[PBEsol] SnSi3O8 [Fmm2, orthorhombic]: theoretical E_g (direct) = 3.495 eV
[HSE06] FeSeS [Pmn21, orthorhombic], (100) in-plane biaxial strain of +1.2%: theoretical E_g (direct) = 2.070 eV
[HSE06@PBE] HgZn3S4 [P-4m2, tetragonal], (001) in-plane biaxial strain of +2.4%: theoretical E_g (direct) = 2.264 eV
[PBEsol0] Ge3As4 [P31c, trigonal]: theoretical E_g (direct) = 0.690 eV
[HSE06] Cd5Se2Te3 [I-4m2], +1.2% shear strain between [110] and [001]: theoretical E_g (direct) = 1.420 eV
[HSE06@PBE] Ge3C5 [Cm, monoclinic] (remark: doubtful: the step to a band edge, which was taken from another method's bands, may not hold here): theoretical E_g (direct) = 0.909 eV
[GW (G0W0@PBE)] Ti2Ni2InP [R3m, rhombohedral]: theoretical E_g (direct) = 0.554 eV
[PBE+U] KBiHf2O6 [Amm2, orthorhombic]: theoretical E_g (direct) = 3.917 eV
[GW (G0W0@PBE)] GaAlAsSb [P3m1]: theoretical E_g (direct) = 0.715 eV
[LDA] BaSrTi2O6 [P4/mmm, tetragonal], (100) in-plane biaxial strain of +2.4%: theoretical E_g (direct) = 1.846 eV; vs experiment: BaSrTi2O6 (alloy, Pm-3m): smallest direct gap 3.96 eV (film, optical transmittance)
[HSE06@PBE] Al2CS [R3m, rhombohedral], (0001) in-plane biaxial strain of -3.6%: theoretical E_g (direct) = 2.616 eV
[LDA] PbTiO3 [Amm2, orthorhombic]: theoretical E_g (direct) = 2.134 eV
[GW (G0W0@PBEsol)] NaAgBr2 [P4/mmm, tetragonal], constrained to the NaAgCl2 lattice: theoretical E_g (direct) = 4.603 eV
[PBE] MgZnGeSiO6 [R3, rhombohedral]: theoretical E_g (direct) = 3.439 eV
[PBEsol] GeSi4 [R3m, rhombohedral]: theoretical E_g (direct) = 1.217 eV
[GW (G0W0@PBE)] MgZnO2 [P4/mmm], +3% biaxial strain in the (001) plane, other dimensions held: theoretical E_g (direct) = 3.442 eV; vs experiment: MgZnO2 (alloy, P63mc): band gap 4.5 eV (film)